Computed values

Ti₂CN (R3̄m)
functional: DFT (PBE)
volume: 9.9 Å3/atom

BaPtIn (P6̄m2)
functional: PET-MAD-S 1.6 (machine-learned potential)
volume: 29.9 Å3/atom

SiGe₃ (R3m)
functional: DFT (PBE)
volume: 23.0 Å3/atom

Sn₂Pb₃Si₃ (R3m)
functional: DFT (PBE)
volume: 32.4 Å3/atom

PdSi (P213)
functional: DFT (PBE)
volume: 14.5 Å3/atom
experimental value: PdSi (Pnma): volume 14.65 Å³/atom (diffraction)

Mg₄ZnCdO₆ (Pm), -1% biaxial strain in the (001) plane
functional: MACE-MPA-0 (machine-learned potential)
volume: 10.3 Å3/atom

Sc₂CaTiO₆ (R3)
functional: SevenNet-l3i5 (machine-learned potential)
volume: 12.2 Å3/atom

ZnHgS₂ (R3m)
functional: r2SCAN meta-GGA
volume: 22.7 Å3/atom

FeNbTe₃ (P2₁/m), spins ferromagnetic
functional: PBE+D3(BJ)
volume: 23.7 Å3/atom

Pb₂CuCdO₄ (P4/mmm)
functional: DFT (PBE)
volume: 17.2 Å3/atom

NbNiGe₂Si₂ (C2)
functional: PET-OMat-S (machine-learned potential)
volume: 15.0 Å3/atom

In₃Ga₂P₅ (I4̄m2), +2.4% uniaxial strain along [100]
functional: GFN1-xTB (tight binding)
volume: 24.8 Å3/atom